| Crystal | Symmetry | Case | Method | Remark | Result | expt. |
|---|---|---|---|---|---|---|
| As2W | C2/m | - | LAK | - | electronic density of states near the Fermi level (within about 0.2 eV) 0.331 states/eV per atom | - |
| Co2PtV3 | P4/mmm | - | PBEsol | - | lowest optical phonon frequency at Γ (imaginary shown as negative) 88.57 1/cm | - |
| Ag3AsCa3P2 | P-6 | - | WC | doubtful: it includes the strain energy of another functional's geometry | formation energy -0.81 eV atom⁻¹ | - |
| Br6CdCrIn | P312 | - | PBEsol | - | formation energy -0.87 eV atom⁻¹ | - |
| Ir8Ru | I4/mmm | +3% [100] uniaxial strain | vdW-DF3-opt2 | - | theoretical band gap 0.00 eV | - |
| Cd5PbS6 | P3m1 | - | PBEsol | - | atomic volume 26.2 Å^3/atom | - |
| Ca8Pd | Fm-3m | - | PBEsol | - | bulk modulus 20 GPa | - |
| Mn4Ta5W | P4/mmm | - | HSE06 | - | theoretical band gap 0.00 eV | - |
| AsP3S4Sc8 | R-3m | - | PET-OMAD-S (machine-learned potential) | - | atomic volume 17.8 Å^3/atom | - |
| CrPt6Sn | P4/mmm | - | PBEsol | - | D_calc 18.29 g/cm³; mean nearest-neighbour distance 2.736 angstrom; unit cell dimension a 3.928 angstrom; c 7.890 angstrom; mean distance d_avg of the 12 nearest atoms from the Pt site 2.782 angstrom | - |
| double perovskite CoNbO6Sr2 | Fm-3m | - | r²SCAN | - | formation energy -2.81 eV atom⁻¹ | - |
| Se2SnZn | P3m1 | at p = 2 GPa | HSE06+D3(BJ) | - | theoretical min. direct gap 0.862 eV | - |
| PTa | Fm-3m | - | r²SCAN | - | D_calc 10.97 g/cm³; mean nearest-neighbour distance 2.522 angstrom; unit cell dimension a 5.044 angstrom; mean distance d_avg of the 6 nearest atoms from the P site 2.522 angstrom | PTa (tetragonal, I41md): density 11.15 g/cm³ |
| Fe6Ge6U | P6/mmm | - | SevenNet-l3i5 (machine-learned potential) | - | lowest optical phonon frequency at Γ (imaginary shown as negative) 58.50 1/cm | - |
| Bi2CaSr2 | Cmc21 | (001) biaxial strain, ε_∥ = +3%, ε_⊥ = 0 | HSE06 | - | theoretical band gap 0.47 eV | - |
| laitakarite (Bi4Se3) | - | - | HSE06+D3(BJ) | - | atomic volume 28.7 Å^3/atom | volume 30.08 Å³/atom (diffraction) |
| Al4ZrGeO10 | Amm2 | - | SevenNet-0 (machine-learned potential) | - | formation energy -2.80 eV atom⁻¹ | - |
| Co2Ge | Pnma | spins ferromagnetic | HSE06 | - | electronic density of states near the Fermi level (within about 0.4 eV) 0.196 states/eV per atom; degree of spin polarisation around E_F 20.68 %; maximum local spin moment 1.603 μB | - |
| thiourea (CH4N2S) | Pnma | at p = 4 GPa | rVV10 | - | theoretical band gap 2.85 eV | - |
| BaCu2O8Sr | P1 | - | MN15 | - | theoretical band gap 4.09 eV | - |
| Cl6CoNi | P-31m | - | vdW-DF-cx | - | electronic density of states near the Fermi level (within about 0.2 eV) 0.477 states/eV per atom; degree of spin polarisation around E_F 94.68 %; maximum local spin moment 0.749 μB | - |
| Pd6Te | R-3m | - | r²SCAN | - | atomic volume 16.0 Å^3/atom | - |
| Ca3GeO | Imma | -1% [100] uniaxial strain | HSE06 | - | theoretical band gap 0.59 eV | unstrained Ca3GeO (Imma): band gap 0.8 eV (powder, diffuse reflectance) |
| Al4Ga4Se7Te | P3m1 | (0001)-plane biaxial strain: +1.5% | r2SCAN+D3(BJ) | - | hole effective mass (harmonic mean over directions) 0.391 m_0; energy difference ΔE with respect to the unstrained lattice 4.076 meV atom⁻¹; mean in-plane normal stress in the tension-positive convention 1.725 GPa | - |
| Fe6GaIn | P4/mmm | - | BEEF-vdW | - | atomic volume 13.2 Å^3/atom | - |
| Au2BiSr2 | Cmmm | - | mBEEF | - | theoretical band gap 0.00 eV | - |
| P | R-3m | - | rev-vdW-DF2 | - | atomic volume 24.6 Å^3/atom | P (Cmce): volume 19.03 Å³/atom (293 K, diffraction) |
| Sc4AlN5 | I4/m | - | MACE-MPA-0 (machine-learned potential) | without LO-TO splitting | ω_max(Γ) 571 1/cm | - |
| MgO6Sn2Sr | R3 | - | HSE06 | - | theoretical min. direct gap 4.362 eV; hole effective mass (harmonic mean over directions) 3.029 m_0 | - |
| C22F14 | C2/m | at p = 8 GPa | HSE06+D3 | - | atomic volume 9.8 Å^3/atom | C22F14 (C2/m) at ambient pressure: volume 12.50 Å³/atom (diffraction) |
| powellite (CaMoO4) | - | shear strain of +6.75% between the [110] and [001] directions | vdW-DF2 | - | energy difference ΔE with respect to the unstrained lattice 6.713 meV atom⁻¹; shear stress σ_s 2.259 GPa | - |
| AuInSr | Pnma | (001)-plane biaxial strain: +1.5% | r²SCAN | - | atomic volume 26.6 Å^3/atom | - |